Calculated properties

Q: What does DFT (r2SCAN) give for MnRuPtGa [R3m]?
A: The formation energy is -0.52 eV/atom.

Task: estimate the RS-DDH result for C6H7N3O3 [P2_1/c, #14] (+0.8% biaxial strain in the (001) plane).
Answer: theoretical smallest direct gap 5.832 eV

Q: What does DFT (LDA) give for cubic perovskite cesium magnesium fluoride (started as I4/mcm)?
A: The formation energy is -3.48 eV/atom.

Task: estimate the GAM result for Cs2SiH6 [Fm-3m, #225] (+2% uniaxial strain along [001], other dimensions held).
Answer: energy relative to the unstrained cell 0.373 meV/atom and uniaxial stress, positive in tension 0.513 GPa

Q: What does DFT-PBEsol give for Li2PtCl6 [Fm-3m] (remark: without LO-TO splitting)?
A: The highest zone-center phonon frequency is 366 cm-1.

Q: What does HISS give for Ga3PBi2 [P4/mmm] (on the lattice of In3PBi2)?
A: The density of states within about 0.2 eV of the Fermi level is 0.445 states/eV per atom.

Q: What does DFT (r2SCAN) give for Li2CdTe2 [P2_1/m, #11]?
A: The theoretical smallest direct gap is 0.826 eV.

Task: estimate the DFT (r2SCAN) result for Sr2CrTaO6 [I4/m, #87] (remark: not the ground state).
Answer: net magnetic moment 0.30 μB/atom

Task: estimate the DFT-PBEsol result for VPt2Al4 [R-3m, #166] (+1% uniaxial strain along [1-100]) (remark: not the ground state).
Answer: volume 15.4 Å³/atom

Q: What does DFT (LDA) give for HgGaF5 [Immm, #71]?
A: The mean electron effective mass is 0.39 m_e.

Experiment gives TaSe2 (P63/mmc) a volume of 21.58 Å³/atom (diffraction).
Task: estimate the r2SCAN+rVV10 result for 1T-tantalum diselenide [P-3m1, #164].
Answer: volume 22.3 Å³/atom

Q: What does PET-OMat-S (machine-learned potential) give for Cr2CN [P-6m2]?
A: The volume is 8.3 Å³/atom.